formula  symmetry  case  expt.  theory  remark  result
orthorhombic SiZr₂TiO₈  Cmm2  -  -  HSE  -  calculated band gap 3.87 eV
tetragonal Bi₂OS₂  P4/nmm  +1% (001) biaxial strain  unstrained Bi2OS2 (tetragonal layered, CeOBiS2 type, P4/nmm): band gap 0.99 eV (powder, diffuse reflectance)  DSH+SOC  -  calculated band gap 0.61 eV
trigonal TiPtSe₃Te  P3m1  fixed HfPtSe₃Te cell  -  PBEsol+DMFT  -  maximum PM-phase persistent d-shell moment 0.154 Bohr magnetons; maximum equal-time d-shell moment 1.447 Bohr magnetons; quasi-particle mass in units of the bare band mass 1.136
tetragonal CaMg₃Rh₄N₄  I4/mmm  -  -  GGA-PBEsol  -  density of electronic states g(E) within roughly 0.4 eV on either side of the Fermi level 0.487 states/eV per atom; arithmetic mean of the Voigt and Reuss shear moduli 67.45 GPa; VRH-averaged elastic modulus E 174.6 GPa; highest zone-center phonon frequency of the computed cell 799.0 1/cm; E_mix (ref. CaRhN and MgRhN, both P4/mmm) 39.62 meV/atom; Poisson's ratio (Voigt–Reuss–Hill average) 0.295
Ruddlesden-Popper Sr₂MnO₄  -  -1.2% (100) biaxial strain  unstrained Sr2MnO4 (I4/mmm): volume 12.80 Å³/atom (diffraction)  SevenNet-l3i5 (machine-learned potential)  not the ground state  atomic volume 13.2 Å^3/atom
tetragonal BaNiGe  P4/nmm  -  -  GGA-PBEsol  -  density of electronic states g(E) within roughly 0.2 eV on either side of the Fermi level 0.779 states/eV per atom; arithmetic mean of the Voigt and Reuss shear moduli 13.42 GPa; VRH-averaged elastic modulus E 33.52 GPa; elastic tensor component C11 75.44 GPa; elastic tensor component C12 2.59 GPa; elastic tensor component C13 12.12 GPa
orthorhombic Hf₂Nb₂CN₃  Pmmm  -  -  LDA  -  atomic volume 10.9 Å^3/atom
monoclinic Na₂LiAg₂AuC₆  C2  -  -  r²SCAN  -  highest zone-center phonon frequency of the computed cell 2016 1/cm; E_mix (ref. Na₂LiAg₃C₆ and Na₂LiAu₃C₆, both R32) -1.809 meV/atom
tetragonal HfTiNi₂Ge₄  P4mm  -  -  r²SCAN  -  cell parameter a 3.746 Å; lattice constant c 8.631 Å; mass per unit volume 8.696 g/cm3; mean distance to the closest neighbouring atom 2.533 Å
trigonal RbInW₂O₈  P-3m1  -  volume 18.70 Å³/atom (diffraction)  PET-OMat-S (machine-learned potential)  -  atomic volume 20.3 Å^3/atom
orthorhombic Ru₄NiPdAl₄  Amm2  -  -  HISS  -  calculated band gap 0.00 eV
PbGe8C  R3m  -  -  LDA  -  atomic volume 21.9 Å^3/atom
orthorhombic RbIO₃ (rubidium iodate)  Pmn2₁  -  RbIO3 (R3m): optical gap 4.0 eV (at an unstated temperature)  HSE  -  calculated band gap 4.11 eV
LiAgAl2Se4  I-42m  -  -  SCAN  -  conduction-band effective mass 0.22 m_e
tetragonal LaCuRhGe₂  I-4m2  -  -  MVS  -  density of electronic states g(E) within roughly 0.2 eV on either side of the Fermi level 0.650 states/eV per atom
tetragonal Ti₂W₂Ru  I4/mmm  -  -  r²SCAN  -  formation energy per atom -0.39 eV atom⁻¹
CsRbSn2O3  R-3m  -0.8% biaxial strain in the (10-10) plane  -  r²SCAN  -  ΔE vs. the undeformed cell 0.586 meV/atom; direction-averaged in-plane stress σip (positive for tension) -0.473 GPa
MgSbAs  Pna21  -  -  optPBE-vdW  -  mh* (harmonic average over directions) 0.525 m_e; arithmetic mean of the Voigt and Reuss shear moduli 14.36 GPa; VRH-averaged elastic modulus E 38.03 GPa; highest zone-center phonon frequency of the computed cell 292.4 1/cm; E_mix (ref. MgSb₂ and MgAs₂, both Pna21) 7.210 meV/atom; Poisson's ratio (Voigt–Reuss–Hill average) 0.324
tetragonal Mg₂Sc₂Co  I4/mmm  -  -  HISS  -  atomic volume 20.8 Å^3/atom
SrSb2SnO6  R3  +1.5% uniaxial strain along [0001]  -  GW (G0W0@r2SCAN)  -  calculated minimum direct band gap 4.752 eV
triclinic BaAgI₅Br  P1  -  -  PET-OMAD-S (machine-learned potential)  -  lowest zone-center optical phonon frequency (negative if imaginary) 21.14 1/cm
rhombohedral LaPdAg₂  R3m  fixed LaPdCu₂ cell  -  r²SCAN  -  lowest zone-center optical phonon frequency (negative if imaginary) 95.79 1/cm
NaAgS  F-43m  -  -  PET-OMAD-S (machine-learned potential)  -  compression modulus 43 GPa
Cd4ZnTe5  R3m  -  -  GGA-PBEsol  -  Debye temperature from elastic constants 169.1 K
orthorhombic Zr₂VN  Immm  -  -  r²SCAN  -  mass per unit volume 6.360 g/cm3; mean distance to the closest neighbouring atom 2.091 Å; cell parameter a 3.303 Å; cell length b 3.836 Å; lattice constant c 10.19 Å; mean V-site bond distance (CN = 2) 1.918 Å
rhombohedral CaWO₃  R-3c  -  -  GGA-PBEsol  -  lowest zone-center optical phonon frequency (negative if imaginary) 31.76 1/cm
B4P2NSb  P-4m2  -  -  r²SCAN  -  lowest zone-center optical phonon frequency (negative if imaginary) -278.4 1/cm
tetragonal TiRhCu₂Al₈  P422  -  -  MS0  doubtful: it includes the strain energy of another functional's geometry  formation energy per atom -0.29 eV atom⁻¹
trigonal BaLuO₆I  P312  +3% equibiaxial strain in (0001), other strain components zero  -  GGA-PBEsol  -  calculated band gap 1.95 eV
YAl2Ge2  P-3m1  -  -  PBEsol+SOC  -  density of electronic states g(E) within roughly 0.2 eV on either side of the Fermi level 0.321 states/eV per atom
NiNbTe  P3m1  on the lattice of NiSbTe  -  HSE  -  density of electronic states g(E) within roughly 0.2 eV on either side of the Fermi level 0.328 states/eV per atom; electron spin polarization in an energy window around EF 87.00 %; largest on-site spin moment 0.738 Bohr magnetons
cubic Mn₂OsSn  F-43m  -  -  HSE  -  net spin moment 2.02 Bohr magnetons per atom